Computed values

- V2CoIrNi2Si6 (Pc), periodic 2/2 multilayer: HSE06 volume per atom 13.5 Å3/atom
- Mg2SiAl2 (P2/m): PET-OMAD-S (machine-learned potential) volume per atom 17.7 Å3/atom
- Ca4Co3Ir3Pb2 (R-3m), periodic 1/1 multilayer: MACE-MPA-0 (machine-learned potential) volume per atom 19.4 Å3/atom
- Co2Ni2In2BiSb (Pm), periodic 2/2 multilayer: vdW-DF-C09 volume per atom 17.5 Å3/atom
- Fe2CoGe (F-43m): WC volume per atom 11.3 Å3/atom
- Cr3Mo3Ge2 (R32), periodic 1/1 multilayer: HSE06 volume per atom 13.2 Å3/atom
- LaYTa2O8 (Cm), 1 + 1 superlattice: HSE06 volume per atom 13.4 Å3/atom
- NbMoB4 (P6/mmm), periodic 1/1 multilayer: PBEsol volume per atom 8.8 Å3/atom
- La2AgAuO4 (P-1), periodic 1/1 multilayer: PBEsol volume per atom 17.8 Å3/atom
- Ca2SnPbAsP (Pm), periodic 2/2 multilayer: r2SCAN volume per atom 27.3 Å3/atom
- wolframite-type MgMoO4 (P2/c): r2SCAN volume per atom 10.9 Å3/atom [experimental value: MgMoO4 (C2/m): volume = 13.23 Å³/atom (293 K, diffraction)]
- Pb5SnS6 (P4/mmm): r2SCAN+rVV10+SOC volume per atom 25.7 Å3/atom
- ordered Ga0.5Al0.5O (R-3m): r2SCAN volume per atom 10.3 Å3/atom
- HfZrN2O (I4mm): PET-OMat-S (machine-learned potential) volume per atom 17.7 Å3/atom
- AgInSeS (P3m1), periodic 3/3 multilayer: PET-OMat-S (machine-learned potential) volume per atom 21.6 Å3/atom
- Ta3Ga (Cmcm): optB86b-vdW volume per atom 17.1 Å3/atom